According to r2SCAN+rVV10, orthorhombic bismuth tungsten oxide (Pca2$_{1}$) has a theoretical VBM–CBM gap of 2.5 eV.
At the HISS level, orthorhombic Ba$_{3}$P$_{4}$S$_{16}$Tb$_{2}$ (Pbcn) (based on the r2SCAN crystal structure) (remark: 4f levels left out) shows a theoretical VBM–CBM gap of 3.8 eV.
At the r2SCANh level, tetragonal gamma-lithium aluminium oxide shows a theoretical VBM–CBM gap of 6.4 eV.
Measurements on MnFe2O4 (Fd-3m) find a band gap of 1.5 eV (nanostructure, 6 nm, diffuse reflectance). According to r2SCAN0, spinel MnFe2O4 (Fd-3m) has a theoretical VBM–CBM gap of 3.0 eV.
Experimentally, BaZrS3 (Pnma) has a band gap of 1.96 eV (orthorhombic perovskite, single crystal, 80 K, photoluminescence). At the PBE0 level, perovskite barium zirconium trisulfide (Pnma) shows a theoretical VBM–CBM gap of 2.5 eV.
At the r2SCAN0 level, trigonal As$_{2}$Mn$_{2}$Zn (P-3m1) (based on the r2SCAN crystal structure) shows a theoretical VBM–CBM gap of 1.9 eV.
According to PBE0, CdI2-type cobaltous iodide (geometry from r2SCAN+U with rVV10 dispersion) has a theoretical VBM–CBM gap of 3.4 eV.
At the B3LYP level, L21 GeRu$_{2}$V shows a theoretical VBM–CBM gap of 0.3 eV.
When Na2ZnSn2S6 (Fdd2) is measured, the band gap is 2.71 eV (orthorhombic). At the G₀W₀@r2SCAN, plus r2SCAN's shift by spin-orbit coupling level, Na2ZnSn2S6 (Fdd2) (on the r2SCAN+rVV10 structure) shows a theoretical VBM–CBM gap of 3.4 eV.
At the B3LYP level, orthorhombic samarium orthochromite (Pnma) (remark: 4f levels left out) shows a theoretical VBM–CBM gap of 4.5 eV.
When In4Te3 (Pnnm) is measured, the band gap is 0.48 eV (In4Se3 type, orthorhombic, direct). At the B3LYP level, orthorhombic tetraindium tritelluride (Pnnm) (remark: it relaxed far from the starting structure) shows a theoretical VBM–CBM gap of 1.1 eV.
According to HSE06, monoclinic dicesium carbonate (P2$_{1}$/c) has a theoretical VBM–CBM gap of 4.9 eV.
At the G₀W₀@HSE06 level, tetragonal Ba$_{4}$Ga$_{5}$LiSe$_{12}$ (P-42$_{1}$c) (cell and ions relaxed in r2SCAN+rVV10) shows a theoretical VBM–CBM gap of 3.6 eV.
At the G₀W₀@r2SCAN, plus r2SCAN's shift by spin-orbit coupling level, ε-tellurium(IV) iodide (cell and ions relaxed in r2SCAN+rVV10) shows a theoretical VBM–CBM gap of 2.3 eV.
Measurements on ClO3PbV (Pnma) find a band gap of 2.25 eV (powder, diffuse reflectance). According to GLLB-SC, orthorhombic ClO$_{3}$PbV (Pnma) (cell and ions relaxed in r2SCAN+rVV10) has a theoretical VBM–CBM gap of 2.9 eV.
Experimentally, AgInO2 (R-3m) has a band gap of 2.05 eV (3-layer polytype, powder, diffuse reflectance). At the r2SCAN0 level, delafossite silver indium oxide (based on the r2SCAN crystal structure) shows a theoretical VBM–CBM gap of 2.6 eV.
According to HSE06+D3, rutile iron difluoride (P4$_{2}$/mnm) (remark: D3 may have made this false) has a theoretical VBM–CBM gap of 3.6 eV.
According to CAM-B3LYP, CrVO4-type indium orthovanadate (based on the r2SCAN crystal structure) has a theoretical VBM–CBM gap of 7.8 eV.
Experiment gives Cu2MgS4Si (Pmn21) an optical gap of 3.2 eV (at an unstated temperature, by diffuse reflectance). According to GLLB-SC, wurtzite-stannite Cu$_{2}$MgS$_{4}$Si (based on the r2SCAN crystal structure) has a theoretical VBM–CBM gap of 3.8 eV.
At the r2SCAN0 level, caesium silver indium chloride double perovskite shows a theoretical VBM–CBM gap of 3.7 eV.
When CdCsSe3Y (Cmcm) is measured, the optical gap is 2.54 eV (for light along the 11.1 Å axis, at an unstated temperature, by optical absorption, on a single crystal). According to r2SCAN0, orthorhombic CdCsSe$_{3}$Y (Cmcm) (cell and ions relaxed in r2SCAN+rVV10) has a theoretical VBM–CBM gap of 4.1 eV.
According to mBJ, orthorhombic dicalcium germanide (Pnma) (based on the r2SCAN crystal structure) has a theoretical VBM–CBM gap of 0.7 eV.
As measured, Cr2N (P-31m) has a band gap of 0 eV (metallic, no gap). At the HSE06+D3 level, trigonal chromium heminitride (P-31m) shows a theoretical VBM–CBM gap of 0.0 eV.
In experiments on CsGeSe4Sm (P212121), the band gap is 2.2 eV. According to HSE06+D3, orthorhombic CsGeSe$_{4}$Sm (P2$_{1}$2$_{1}$2$_{1}$) (remark: 4f levels left out) has a theoretical VBM–CBM gap of 2.5 eV.
According to HSE06 with spin-orbit coupling, red bronze KMo$_{3}$O$_{9}$ (C2/m) (based on the r2SCAN crystal structure) has a theoretical VBM–CBM gap of 1.0 eV.
Experiment gives I6TeTl2 (P21/c) an optical gap of 1.47 eV (optical). At the PBE0 level, monoclinic I$_{6}$TeTl$_{2}$ (P2$_{1}$/c) (cell and ions relaxed in r2SCAN+rVV10) shows a theoretical VBM–CBM gap of 2.7 eV.
When GdS3Sc (Pnma) is measured, the band gap is 2.1 eV (optical band gap). According to PBEsol, orthorhombic GdS$_{3}$Sc (Pnma) has a theoretical VBM–CBM gap of 1.1 eV.
At the r2SCAN+rVV10 level, monoclinic BaO$_{12}$Sm$_{2}$Ti$_{4}$ (Pm) (remark: 4f levels left out) shows a theoretical VBM–CBM gap of 2.7 eV.
When ZnMn2O4 (I41/amd) is measured, the band gap is 1.7 eV (spinel, p-type). At the revPBE+D3 level, tetragonal zinc manganese oxide (I4$_{1}$/amd) shows a theoretical VBM–CBM gap of 0.9 eV.
At the G₀W₀@HSE06 level, monoclinic B$_{6}$Ba$_{2}$H$_{4}$O$_{13}$ (P2$_{1}$) (based on the r2SCAN crystal structure) shows a theoretical VBM–CBM gap of 9.1 eV.
At the revTPSS level, Ba2SmInTe5 (Cmc21) (remark: 4f levels left out) shows a theoretical VBM–CBM gap of 0.7 eV.
According to GLLB-SC, manganese germanium phosphide chalcopyrite (based on the r2SCAN crystal structure) has a theoretical VBM–CBM gap of 2.1 eV.